We ran r2SCAN on Ta<sub>2</sub>W<sub>3</sub>Ru<sub>4</sub> (P-3m1) (on the lattice of Ta2W3Mo4) (remark: doubtful) and found that its electronic density of states near the Fermi level (within about 0.2 eV) is 1.070 states/eV per atom.
We ran GW (G0W0@PBE) on ScZnRhO<sub>4</sub> (Imma) (-0.75% biaxial strain in the (100) plane) and found that its computed E<sub>g</sub> (direct) is 1.894 eV.
When InSbSeTe<sub>2</sub> (C2/m) (+2% uniaxial strain along [010]) is calculated with optB88-vdW, the strain energy is 1.953 meV/atom and the axial stress under uniaxial loading (tensile positive) is 0.951 GPa.
We ran HSE06 on Co<sub>3</sub>RhSi<sub>8</sub> (P422) and found that its enthalpy of formation is -0.25 eV per atom.
We ran PBEsol on Ta<sub>2</sub>NbSi<sub>6</sub> (C222) and found that its minimum optical phonon frequency ω<sub>min</sub> at the Γ point (imaginary modes negative) is 113.1 cm^-1, its λ<sub>e</sub>-ph is 0.381 and its mean free path of electrons at 300 K is 7.497 nm.
In experiments on CdSe (P63mc), the band gap is 1.7 eV (300 K). When cadmium(II) selenide (P3<sub>1</sub>21) is calculated with HISS (remark: doubtful), the computed energy gap is 1.28 eV.
When Ag<sub>3</sub>In<sub>3</sub>Te<sub>5</sub>Se (Cm) is calculated with LDA, the average volume per atom is 25.0 Å³ per atom.
In the lab, ZnSe (F-43m) at ambient pressure shows a volume of 22.55 Å³/atom (diffraction). We ran N12-SX on zinc-blende ZnSe (at 1 GPa) and found that its average volume per atom is 22.5 Å³ per atom.
When Al<sub>4</sub>SiO<sub>8</sub> (C2/m) is calculated with N12 (remark: doubtful: it includes the strain energy of another functional's geometry), the enthalpy of formation is -2.95 eV per atom.
We ran PBEsol on Ti<sub>2</sub>SiGe<sub>3</sub> (P3m1) (on the lattice of Sn2SiGe3) and found that its minimum optical phonon frequency ω<sub>min</sub> at the Γ point (imaginary modes negative) is 14.05 cm^-1.
We ran HSE06 on CoPtSi<sub>4</sub> (P4/mmm) (remark: doubtful: it includes the strain energy of another functional's geometry) and found that its mixing energy relative to CoSi<sub>2</sub> and PtSi<sub>2</sub> in the Fm-3m structure is -19.63 meV/atom.
We ran PBEsol on Sr2TiGaN (P4/mmm) and found that its average volume per atom is 22.7 Å³ per atom.